DFT results

Task: estimate the DFT (PBEsol) result for orthorhombic Rb3ClIBr (space group Imm2, no. 44).
Answer: mean electronic dielectric constant ε∞ 2.634 and direction-averaged n(0) 1.623

Q: What does DFT (r2SCAN) give for orthorhombic Ti4Co3Cu intermetallic (space group Pmmm, no. 47) (remark: doubtful)?
A: The min. optical phonon freq. at Γ (imag. as negative) is 61.66 cm⁻¹.

Q: What does DFT (r2SCAN) give for orthorhombic ordered KAuSe0.5S0.5 (space group Pmc2_1, no. 26)?
A: The conduction-band effective mass is 0.47 m_e.

Task: estimate the DFT (r2SCAN) result for tetragonal Ni5SiAs (space group P4/mmm, no. 123) (uniaxial strain ∥ [001]: +0.5%).
Answer: min. optical phonon freq. at Γ (imag. as negative) 148.1 cm⁻¹

As measured, unstrained CdSe (P63mc) has a volume of 28.05 Å³/atom (diffraction).
Q: What does Stillinger-Weber (force field) give for wurtzite CdSe (space group P6_3mc, no. 186) (ε_biax = -0.8% in the (11-20) plane)?
A: The mean atomic volume is 27.4 Å^3/atom.

Q: What does MACE-MPA-0 (machine-learned potential) give for In2SnSb (space group R3m)?
A: The single-crystal elastic constant C44 is 11.66 GPa, the isotropic Poisson ratio (VRH) is 0.382, the longitudinal sound velocity vl (polycrystalline) is 2.579 km s⁻¹, the transverse wave speed cT in a polycrystalline solid is 1.125 km s⁻¹ and the Debye temperature from elastic wave velocities is 121.2 K.

Task: estimate the optB88-vdW result for tetragonal Mg2PtAg intermetallic (space group P4/mmm, no. 123).
Answer: heat of formation -0.61 eV/atom

Task: estimate the rVV10 result for trigonal TlSnGaF6 (thallium tin gallium fluoride) (space group P3, no. 143).
Answer: conduction-band effective mass 0.70 m_e

Q: What does rVV10 give for monoclinic C2BiO3 (space group C2/m, no. 12) (remark: doubtful)?
A: The conduction-band effective mass is 1.87 m_e.

Q: What does PET-OMat-S (machine-learned potential) give for rhombohedral InAlS3 (indium aluminum sulfide) (space group R3c, no. 161)?
A: The mean atomic volume is 19.9 Å^3/atom.

Task: estimate the DFT (r2SCAN) result for KYSe2 (space group R3m).
Answer: min. optical phonon freq. at Γ (imag. as negative) 91.99 cm⁻¹, average κL at 300 K 4.330 W/(m·K), κ_lat ⊥ c at 300 K 5.647 W/(m·K), lattice thermal conductivity κL along c at 300 K 1.696 W/(m·K) and lattice thermal conductivity (κxx + κyy + κzz)/3 at 300 K with one isotope per element 4.423 W/(m·K)

Task: estimate the SCAN result for NiGaSn (space group F-43m).
Answer: calculated band gap 0.00 eV